At the HSE06 hybrid DFT level, B2 CoFe [No. 221] shows an electronic DOS in a window of about ±0.2 eV centered on the Fermi energy of 0.160 states/eV per atom, a near-EF spin polarization of 46.68 % and a maximum local spin moment of 3.288 Bohr magnetons. In the lab, it shows an ordered moment of 2.9 μB (for Fe, ordered alloy, neutron diffraction and magnetometer).
At the AM05 level, tetragonal BaSrMg2Si2 (barium strontium magnesium silicide) [No. 99] shows an electronic DOS in a window of about ±0.2 eV centered on the Fermi energy of 0.102 states/eV per atom.
According to DFT (PBEsol), Mn2AlB2 MAB phase [Cmmm] (-1.2% biaxial strain in the (100) plane) has an electronic DOS in a window of about ±0.2 eV centered on the Fermi energy of 0.534 states/eV per atom, a near-EF spin polarization of 12.31 %, a maximum local spin moment of 0.299 Bohr magnetons, an elastic strain energy of 3.706 meV per atom and an average of the two in-plane principal stresses (tension taken as positive) of -5.739 GPa. Experimentally, unstrained Mn2AlB2 (Cmmm) has an ordered moment of 0.71 μB (for Mn, 1.6 K, neutron powder diffraction).
At the DFT (PBEsol) level, tetragonal PbSnBi2 intermetallic [No. 122] shows an electronic DOS in a window of about ±0.2 eV centered on the Fermi energy of 0.698 states/eV per atom.
At the DFT (PBEsol) level, Ca2Al3Ga5 [Amm2] (+3% biaxial strain in the (010) plane) shows an electronic DOS in a window of about ±0.2 eV centered on the Fermi energy of 0.236 states/eV per atom and an average of the two in-plane principal stresses (tension taken as positive) of 3.201 GPa.
At the BEEF-vdW level, hexagonal SrNiPdSn intermetallic [No. 187] shows an electronic DOS in a window of about ±0.2 eV centered on the Fermi energy of 0.602 states/eV per atom.
According to v2-sregTM, tetragonal Ga2Mg5Bi intermetallic [No. 139] (biaxially strained by +1.6% in the (001) plane, cell otherwise fixed) has an electronic DOS in a window of about ±0.2 eV centered on the Fermi energy of 0.412 states/eV per atom.
At the MGGAC level, hexagonal VNi3 intermetallic [No. 194] (fixed NbNi3 cell) shows an electronic DOS in a window of about ±0.2 eV centered on the Fermi energy of 0.845 states/eV per atom.
At the r2SCAN meta-GGA level, orthorhombic BaZnCdGa2 intermetallic [No. 44] (fixed BaZnInGa2 cell) shows an electronic DOS in a window of about ±0.2 eV centered on the Fermi energy of 0.391 states/eV per atom, a Voigt–Reuss–Hill shear modulus of 29.81 GPa, an isotropic Young's modulus in the Voigt–Reuss–Hill (VRH) scheme of 73.75 GPa, a Poisson's ratio (Hill) of 0.237, a polycrystalline longitudinal elastic wave velocity vl of 3.692 km/s and a speed of sound (shear waves, polycrystal) of 2.168 km/s.
At the MS0 level, tetragonal Sc4BiS3 (scandium bismuth sulfide) [No. 139] ([110] axis strained by +2%, remaining dimensions unchanged) shows an electronic DOS in a window of about ±0.2 eV centered on the Fermi energy of 0.489 states/eV per atom.
According to WC, orthorhombic ScPt2Ge (scandium platinum germanide) [No. 63] has an electronic DOS in a window of about ±0.2 eV centered on the Fermi energy of 0.284 states/eV per atom.
At the DFT-LDA level, orthorhombic FeCoSe3 (iron cobalt selenide) [No. 36] (remark: doubtful) shows an electronic DOS in a window of about ±0.2 eV centered on the Fermi energy of 0.593 states/eV per atom.